matlockite-type BaFCl, at 1.5 GPa; r²SCAN; lattice constant a: 4.357 Å; lattice parameter c: 7.159 Å; ρ: 4.687 g/cm^3; mean NN distance: 2.811 Å; shortest Cl–X distance (X in the first shell): 3.173 Å; maximum first-shell Cl–neighbour separation r_max: 3.325 Å [experiment: BaFCl (tetragonal, P4/nmm) at ambient pressure: density 4.51 g/cm³ (291 K); BaFCl (E01 type, P4/nmm) at ambient pressure: a = 4.38, c = 7.23 Å (X-ray diffraction)]
CrBa2OF6 (Cc, No. 9); PBE+U; lattice constant a: 11.55 Å; b: 9.396 Å; lattice parameter c: 7.080 Å; lattice parameter β (conventional cell): 125.3 deg
Er4GdZn5 (P4/mmm); PBE+U; lattice constant a: 3.550 Å; lattice parameter c: 17.79 Å
Ir5Pd3Pb2Ge2 (Pmm2), at 4.5 GPa; GGA-PBE; lattice constant a: 4.438 Å; b: 5.601 Å; lattice parameter c: 7.817 Å; ρ: 15.72 g/cm^3; mean NN distance: 2.543 Å; average Ir-site bond length (first coordination sphere): 2.819 Å
ordered Hf0.5Zr0.5O2 (P-4m2, No. 115); GGA-PBE; lattice constant a: 3.605 Å; lattice parameter c: 5.255 Å; ρ: 8.113 g/cm^3; mean NN distance: 2.072 Å; shortest Hf–X distance (X in the first shell): 2.067 Å; maximum first-shell Hf–neighbour separation r_max: 2.067 Å
CaSrTi2O6 (Amm2), -2% biaxial strain in the (001) plane; r²SCAN; lattice constant a: 7.580 Å; b: 5.386 Å; lattice parameter c: 5.626 Å; ρ: 4.619 g/cm^3; mean NN distance: 2.001 Å; shortest Ti–X distance (X in the first shell): 1.851 Å
LiNbO3-type lithium tantalate, -1.6% uniaxial strain along [0001]; GGA-PBEsol; lattice constant a: 5.164 Å; lattice parameter c: 13.55 Å; ρ: 7.509 g/cm^3; mean NN distance: 1.941 Å; shortest Li–X distance (X in the first shell): 2.037 Å; maximum first-shell Li–neighbour separation r_max: 2.281 Å [experiment: unstrained LiTaO3 (3m, R3c): density 7.45 g/cm³ (single crystal); unstrained LiTaO3 (R3c): a = 5.154, c = 13.783 Å (single crystal)]
Nb2ZnSe6 (P42/mnm, No. 136), at 4 GPa; GGA-PBE; lattice constant a: 6.096 Å; lattice parameter c: 10.99 Å; ρ: 5.898 g/cm^3; mean NN distance: 2.522 Å; shortest Zn–X distance (X in the first shell): 2.483 Å; maximum first-shell Zn–neighbour separation r_max: 2.589 Å
Sn2NiCu3Ag2 (Pm, No. 6), +3% uniaxial strain along [001]; GGA-PBEsol; lattice constant a: 4.900 Å; b: 4.384 Å; lattice parameter c: 5.651 Å; ρ: 9.610 g/cm^3; mean NN distance: 2.655 Å; shortest Ag–X distance (X in the first shell): 2.661 Å
ordered Mg0.5Zn0.5O (R-3m, No. 166); GGA-PBE; lattice constant a: 3.037 Å; lattice parameter c: 29.73 Å; ρ: 5.105 g/cm^3; mean NN distance: 2.137 Å; shortest Mg–X distance (X in the first shell): 2.119 Å; maximum first-shell Mg–neighbour separation r_max: 2.138 Å
HfCoNiSi2 (Cccm); GGA-PBEsol; lattice constant a: 5.201 Å; b: 9.628 Å; lattice parameter c: 5.220 Å; ρ: 8.953 g/cm^3; mean NN distance: 2.346 Å
WRuO4 (Cmmm), -3% biaxial strain in the (010) plane; GGA-PBE; lattice constant a: 6.613 Å; b: 6.989 Å; lattice parameter c: 2.745 Å; ρ: 9.132 g/cm^3; mean NN distance: 1.943 Å; shortest O–X distance (X in the first shell): 1.888 Å
ordered GeS0.5Se0.5 (Pmn21, No. 31); rev-vdW-DF2; lattice constant a: 3.786 Å; b: 10.77 Å; lattice parameter c: 4.353 Å; ρ: 4.797 g/cm^3; mean NN distance: 2.515 Å
Fe3Al (Fm-3m); GGA-PBE; lattice constant a: 5.738 Å; ρ: 6.839 g/cm^3; mean NN distance: 2.485 Å [experiment: a = 5.79 Å (295 K, room-temperature experimental value quoted from earlier work), density 6.72 g/cm³ (DO3, listed for Cr-containing Fe3Al (about 5% Cr, minor Mo, Nb, Zr, B))]
HgPt3 (Pm-3m, No. 221), +0.8% biaxial strain in the (111) plane; r²SCAN; lattice constant a: 4.046 Å; ρ: 19.71 g/cm^3; mean NN distance: 2.842 Å; shortest Pt–X distance (X in the first shell): 2.842 Å; maximum first-shell Pt–neighbour separation r_max: 2.879 Å; (111) out-of-plane strain: -1.160 %
NiPdCo (P3m1, No. 156), -1.5% biaxial strain in the (11-20) plane; GGA-PBEsol; lattice constant a: 2.569 Å; lattice parameter c: 6.105 Å; ρ: 10.52 g/cm^3; mean NN distance: 2.443 Å; shortest Co–X distance (X in the first shell): 2.380 Å; maximum first-shell Co–neighbour separation r_max: 2.623 Å
Pb2SnS2Se (Imm2), +2% uniaxial strain along [100]; GGA-PBEsol; lattice constant a: 4.253 Å; b: 5.916 Å; lattice parameter c: 12.39 Å; ρ: 7.205 g/cm^3; mean NN distance: 2.925 Å; shortest Pb–X distance (X in the first shell): 2.926 Å
CuIn2 (Fm-3m, No. 225), at 20 GPa, started as I4/mmm; GGA-PBEsol; lattice constant a: 5.894 Å; ρ: 9.509 g/cm^3; mean NN distance: 2.552 Å; shortest distance between copper and a neighbouring atom: 2.552 Å
In3P2Sb (F222, No. 22); GGA-PBEsol; lattice constant a: 6.090 Å; b: 6.091 Å; lattice parameter c: 18.29 Å; ρ: 5.171 g/cm^3; mean NN distance: 2.609 Å
Fe3Li2B2 (Pbam, No. 55); GGA-PBE; lattice constant a: 5.661 Å; b: 8.677 Å; lattice parameter c: 2.683 Å
CuV6NaO12 (P2, No. 3); PBE+U; lattice constant a: 5.078 Å; b: 9.216 Å; lattice parameter c: 6.062 Å; lattice parameter β (conventional cell): 111.6 deg
AlGaIn2Sb4 (Pmm2, No. 25), +1% uniaxial strain along [010]; DFT-LDA; lattice constant a: 4.438 Å; b: 8.969 Å; lattice parameter c: 6.232 Å; ρ: 5.445 g/cm^3; mean NN distance: 2.688 Å; shortest Sb–X distance (X in the first shell): 2.653 Å
FePtPdNi (Pmmm), -2.4% biaxial strain in the (010) plane; GGA-PBE; lattice constant a: 3.579 Å; b: 3.949 Å; lattice parameter c: 3.778 Å; ρ: 12.94 g/cm^3; mean NN distance: 2.602 Å; shortest Pt–X distance (X in the first shell): 2.602 Å
AlB5N6 (P-62m, No. 189), -4.5% uniaxial strain along [1-100]; PBE+D3(BJ); lattice constant a: 4.393 Å; lattice parameter c: 6.426 Å; ρ: 2.479 g/cm^3; mean NN distance: 1.454 Å; shortest B–X distance (X in the first shell): 1.378 Å; maximum first-shell B–neighbour separation r_max: 1.523 Å